Calculated properties

At the r2SCAN level, Sr2ZrRuO6 (space group I4/m) shows a density of states within about 0.4 eV of the Fermi level of 0.232 states/eV per atom, a spin polarisation near the Fermi level of -99.28 % and a largest spin moment on one atom of 1.128 μB.
At the PBE level, body-centered cubic wolfram shows a density of states within about 0.4 eV of the Fermi level of 0.482 states/eV per atom, a Drude plasma energy (mean over directions) of 7.434 eV and a resistivity times mean free path, ρλ (mean over directions) of 8.547 10⁻¹⁶ Ω m². Measurements on it find a plasma energy of 7 eV (infrared surface-wave interferometry). Measurements on W (Im-3m) find a product of resistivity and mean free path of 10.1 10⁻¹⁶ Ω m² (film, by Fuchs' model, Fuchs-Sondheimer fit of resistivity against thickness).
According to PBEsol, the tungsten tantalum nitride WTaN2 (space group P-6m2, no. 187) has a density of states within about 0.4 eV of the Fermi level of 0.386 states/eV per atom.
At the WC level, the vanadium molybdenum oxide VMoO2 (space group P-3m1, no. 164) (remark: doubtful) shows a density of states within about 0.4 eV of the Fermi level of 0.588 states/eV per atom.
At the r2SCAN level, a neutral Ta-site vacancy (VTa) in cubic tantalum(IV) carbide (calculated in a cell of 32 atoms) shows a density of states within about 0.4 eV of the Fermi level of 0.302 states/eV per atom.
At the r2SCAN level, a neutral Ru vacancy in Ba3CaRu2O9 (space group P-3m1) (30-atom cell) shows a density of states within about 0.4 eV of the Fermi level of 0.619 states/eV per atom.
According to LDA, a substitutional As impurity at the C site (AsC) in Ge5C (space group P-62m, no. 189) (As doping level: 16.7%) (remark: doubtful) has a density of states within about 0.4 eV of the Fermi level of 0.125 states/eV per atom.
According to LDA, a substitutional Cl impurity at the N site (ClN) in delta-titanium(III) nitride (1/16 substitution) has a density of states within about 0.4 eV of the Fermi level of 0.396 states/eV per atom.